Simulation summary

Crystal  Symmetry  Case  Method  Remark  Computed E_gap [eV]  expt.
ZrTi₂PdNi₃P₄  Pm  +3% biaxial strain in the (001) plane  HSE  -  0.00  -
Sn2Pt3S5Se5  P3m1  on the lattice of Ti2Pt3S5Se5  MS-B86bl  doubtful: the gap is so narrow that the bands may be crossed or inverted  0.05  -
Co2PtMn  Pmmm  -  HSE  not the ground state  0.00  -
BaBi₂Al₂O₇  R32  -2% uniaxial strain along [0001]  M06-2X  -  7.35  -
CsKNaSb  P3̄m1  -  r²SCAN  -  0.86  -
BNH₂  P4₃2₁2  -  HSE06+D3(BJ)  -  6.38  -
naphthalene (C₁₀H₈)  -  at 0.5 GPa  TASK  -  3.56  C10H8 (P21/c) at ambient pressure: band gap 5.5 eV (upper end of the quoted range of measured gaps)
Cu2NiSnO4  P2/m  spins up-up-down-down  HSEsol  -  1.94  -
Ba₆SnO₈  Fm3̄m  -  HSE  -  2.91  -
NpCuPO  P4/nmm  +1.6% uniaxial strain along [001]  PBEsol+SOC  -  0.00  -
VSe  P6₃/mmc  -1.2% biaxial strain in the (10-10) plane  HSE  not the ground state; doubtful  0.96  -
Ag6CdGa  P4/mmm  -  WC  -  0.00  -
WTeO6  P6/mmm  -  PBE0@PBE  -  2.57  -
Hg₂GaAlCl₄  Cm  -  HSE  -  1.07  -
SrTlO6I  P312  -3% uniaxial strain along [1-100]  HSE  -  3.43  -
SrMoO4  I4/mcm  -  HSE  -  4.24  -